Formula & Space group & Functional & Remark & Volume [Å^3/atom] & lab value \\
\hline
hafnium zirconium chromium nitride (HfZrCrN$_{3}$) & C2 & DFT (PBEsol) & - & 11 & - \\
La-Y-Pt-Rh compound LaYPtRh & Amm2 & HSEsol & - & 22 & - \\
ordered ZrTe$_{0.5}$Se$_{0.5}$ & Imma & HISS & - & 25 & - \\
gamma-CuBr & - & HSE06 hybrid DFT & - & 24 & volume = 23.09 Å³/atom (diffraction) \\
BaSrBi$_{2}$B$_{2}$S$_{8}$ & Cm & DFT (PBEsol) & - & 23 & - \\
MgIn2HfO6 & R3 & r2SCAN meta-GGA & - & 12 & - \\
lanthanum cobalt bismuth arsenide (La$_{2}$Co$_{4}$Bi$_{3}$As) & Amm2 & DFT (PBEsol) & - & 20 & - \\
niobium antimonide (NbSb$_{2}$) & Immm & PET-MAD-S 1.6 (machine-learned potential) & doubtful: it relaxed to a cell whose proportions differ from the given one's by over 8% & 25 & NbSb2 (C2/m): volume = 22.35 Å³/atom (diffraction) \\